Computed values

- tetragonal MnFePt2 [#119]: DFT-HSE06 volume 14.8 Å3/atom
- HfZrSiGeO8 [I-4m2]: DFT-PBEsol shear modulus (VRH average) 94.76 GPa, VRH Young's modulus 248.0 GPa, C11 385.3 GPa, C12 76.32 GPa, C13 146.7 GPa, C33 459.4 GPa
- rhombohedral CdInPS [#160], -2.4% uniaxial strain along [0001]: DFT-r2SCAN lattice constant a 4.191 Å, c-axis lattice parameter 19.98 Å, density ρ 4.757 g cm⁻³, average nearest-neighbour interatomic distance 2.521 Å, minimum first-shell coordination distance d_min of P 2.522 Å, maximum first-shell bond length around phosphorus 2.530 Å
- orthorhombic CaSc2O4 [#63]: DFT-PBEsol effective mass of electrons 0.85 m_0
- trigonal Ag2HfAs2 [#164]: DFT-PBEsol enthalpy of formation -0.28 eV/atom
- tetragonal FrPb2F5 [#139]: DFT-r2SCAN directionally averaged hole effective mass (harmonic mean) 0.804 m_0
- Co4Si [I4/m]: WC density of states within about 0.2 eV of the Fermi energy 1.326 states/eV per atom, spin polarization near the Fermi level -55.37 %, largest atomic spin magnetic moment 1.205 μ_B
- RbBiS2 [R3m]: DFT-HSE06 calculated smallest valence-to-conduction band gap at the same k-point 2.409 eV
- monoclinic Sc4AsSb2Bi [#10], -3.6% biaxial strain in the (001) plane: DFT-r2SCAN maximum first-shell bond length around antimony 2.966 Å, lattice strain perpendicular to the (001) planes 3.379 %
- orthorhombic Sc2Ni2Sn [#65]: DFT-PBEsol compression modulus 104 GPa
- hexagonal TiAlB4 [#191], 1 + 1 superlattice: DFT-PBEsol phonon resistivity ρph perpendicular to c at room temperature 11.25 μΩ-cm, phonon resistivity ρph parallel to c at room temperature 10.01 μΩ-cm, λe-ph 0.335, mean free path le of conduction electrons at room temperature 11.26 nm
- monoclinic BaMgYWO6 [#8]: DFT-HSE06 compression modulus 144 GPa
- tetragonal Ti3Zn2In [#123]: DFT-HSE06 lowest q = 0 optical phonon frequency ν_opt (minus sign if imaginary) 84.86 cm⁻¹
- RuRh3 [Pmmm]: PET-OMAD-S (machine-learned potential) compression modulus 288 GPa
- orthorhombic TaW2MoP4 [#38]: OFR2 density of states within about 0.2 eV of the Fermi energy 0.379 states/eV per atom
- rhombohedral MgCN2 [#166], -1% uniaxial strain along [11-20]: DFT-r2SCAN lowest q = 0 optical phonon frequency ν_opt (minus sign if imaginary) 261.1 cm⁻¹, average κL at room temperature 28.18 W m-1 K-1, 300 K lattice thermal conductivity (LTC) transverse to the c axis 26.65 W m-1 K-1, direction-averaged lattice contribution to the thermal conductivity at room temperature with every element isotopically pure 29.26 W m-1 K-1
- orthorhombic WSi3C4 [#38], -4.5% biaxial strain in the (001) plane: HSE12s volume 10.4 Å3/atom
- tetragonal CdCo2P2 [#139], +0.75% biaxial strain in the (100) plane: DFT-PBEsol lowest q = 0 optical phonon frequency ν_opt (minus sign if imaginary) 113.5 cm⁻¹
- orthorhombic KLiCu2Br4 [#23]: PET-OMat-S (machine-learned potential) lowest q = 0 optical phonon frequency ν_opt (minus sign if imaginary) 35.13 cm⁻¹
- Y5C [R-3m]: r²SCAN+SOC (remark: doubtful: it includes the strain energy of another functional's geometry) enthalpy of formation -0.20 eV/atom
- SrNiO3 [P63mc]: TPSS calculated energy band gap 1.33 eV
- Pb3Zn2Se5 [R3m], +1% biaxial strain in the (0001) plane: rVV10 elastic strain energy 1.219 meV atom⁻¹, mean in-plane normal stress in the tension-positive convention 0.681 GPa
- L12 Pt3Ni, +4.5% shear strain between [110] and [001]: r²SCAN+SOC density of states within about 0.2 eV of the Fermi energy 1.102 states/eV per atom, largest atomic spin magnetic moment 0.996 μ_B, largest orbital moment magnitude on any atom 0.054 μ_B
- trigonal Li3Nb2BiO9 [#164]: DFT-PBEsol (remark: without LO-TO splitting) top zone-centre optical mode 889 cm⁻¹
- rhombohedral CsYTlInI6 [#146]: DFT-PBEsol calculated energy band gap 2.33 eV
- tetragonal K2Cd2F4BrCl [#107]: SevenNet-0 (machine-learned potential) compression modulus 24 GPa
- orthorhombic Ag3VO4 [#44]: DFT-PBEsol volume 14.2 Å3/atom; vs experiment: Ag3VO4 (C2/c): volume 14.58 Å³/atom (100 K, diffraction)
- tetragonal Mg3Y2Hf [#123]: MACE-MPA-0 (machine-learned potential) lowest q = 0 optical phonon frequency ν_opt (minus sign if imaginary) 77.88 cm⁻¹
- tetragonal CuScSe2 [#122]: DFT (LDA) enthalpy of formation -0.91 eV/atom
- trigonal In2GaAsSb2 [#156], +1.5% biaxial strain in the (0001) plane, other dimensions held: DFT-PBEsol (remark: without LO-TO splitting) top zone-centre optical mode 204 cm⁻¹
- tetragonal SrCoZn6 [#123]: DFT-HSE06 density of states within about 0.2 eV of the Fermi energy 0.419 states/eV per atom, spin polarization near the Fermi level -0.22 %, largest atomic spin magnetic moment 1.991 μ_B
- CaYSeS [R3m]: optPBE-vdW lowest q = 0 optical phonon frequency ν_opt (minus sign if imaginary) 149.5 cm⁻¹